{"formula": "YMg₃₀NiO₃₂ (yttrium magnesium nickel oxide)", "sg": "P4/mmm, #123", "xc": "r2SCAN+U", "density [g/cm³]": 3.78, "energy above competing phases [meV/atom]": 61}
{"formula": "K2CrO3", "sg": "C2/c", "xc": "r2SCAN+U", "energy of formation [eV/atom]": -2.0}
{"formula": "InAl₃Sb₄ (indium aluminum antimonide)", "sg": "P4̄3m, #215", "xc": "a fit to the RPA's screening (on r2SCAN's bands)", "inverse range of the screening [Å⁻¹]": 1.12}
{"formula": "Au₄Cd intermetallic", "sg": "I4/m, #87", "xc": "r2SCAN", "bulk modulus [GPa]": 136}
{"formula": "Al₅As₃S₃", "sg": "Pmm2, #25", "xc": "G0W0 from r2SCAN", "remark": "or more", "hole mass by G0W0, in the heaviest direction [mₑ]": 50}
{"formula": "KZn(CO₃)F", "sg": "P6̄c2, #188", "xc": "at 0 K, r2SCAN+rVV10", "largest clamped Pockels coefficient r [pm/V]": 0.98, "largest clamped n³r [pm/V]": 4.1, "clamped n³r over the permittivity along the field in the best direction [pm/V]": 0.66}
{"formula": "Ca3MgSe4", "sg": "Pm-3m", "xc": "HSE06", "theoretical least direct gap [eV]": 2.04, "theoretical band gap with spin-orbit coupling [eV]": 1.89}
{"formula": "FeCo₂B (iron cobalt boride)", "sg": "Pnma, #62", "case": "(201) slab", "xc": "r2SCAN", "work function [eV]": 4.7}
{"formula": "rhombohedral LaGaO₃", "xc": "r2SCANh", "volume [Å³/atom]": 12, "measured": "volume = 11.91 Å³/atom (diffraction)"}
{"formula": "Ge₄TeSe₃", "sg": "R3m, #160", "xc": "r2SCAN+rVV10", "volume [Å³/atom]": 24}
{"formula": "Mn₃Nb₆O₁₁ (manganese niobium oxide)", "sg": "P3̄m1, #164", "case": "temperature: 300, grain: 50", "xc": "Boltzmann equation in PET-OMat, on a structure that the potential relaxed and DFT didn't", "remark": "without scattering by spins", "lattice thermal conductivity along b at 300 K by the Boltzmann equation in a learned potential [W/(m K)]": 11.03, "lattice thermal conductivity along c at 300 K by the Boltzmann equation in a learned potential [W/(m K)]": 9.80, "mean lattice thermal conductivity in grains of 50 nm at 300 K by the Boltzmann equation in a learned potential [W/(m K)]": 4.51}
{"formula": "AgZn2GaO4", "sg": "I-42m", "xc": "Boltzmann equation in r2SCAN", "share of the lattice thermal conductivity that is tunnelling between modes at 300 K by the Boltzmann equation in r2SCAN [%]": 5.65, "ratio of the best direction's lattice thermal conductivity to the worst's at 300 K by the Boltzmann equation in r2SCAN": 1.02, "lattice thermal conductivity in its worst direction at 300 K by the Boltzmann equation in r2SCAN [W/(m K)]": 3.78, "mean width of the phonons, as a share of their frequency, at 300 K by the Boltzmann equation in r2SCAN [%]": 2.58, "mean lattice thermal conductivity at 300 K by the Boltzmann equation in r2SCAN [W/(m K)]": 3.83}
{"formula": "Hf₆ON", "sg": "R3̄, #148", "xc": "Boltzmann equation in r2SCAN", "share of the lattice thermal conductivity that is tunnelling between modes at 300 K by the Boltzmann equation in r2SCAN [%]": 0.00, "mean width of the phonons, as a share of their frequency, at 300 K by the Boltzmann equation in r2SCAN [%]": 0.30}
{"formula": "Al2WO6", "sg": "P42/mnm", "xc": "r2SCAN", "lattice thermal conductivity in its best direction at 300 K by the Boltzmann equation in r2SCAN [W/(m K)]": 14.56}
{"formula": "AgCdAlTe₃ (silver cadmium aluminum telluride)", "sg": "Cm, #8", "xc": "HSEsol", "volume [Å³/atom]": 31}
{"formula": "SrCo₂(AsO₄)₂", "sg": "P1̄, #2", "xc": "r2SCAN+U", "net moment [μB/atom]": 0.0}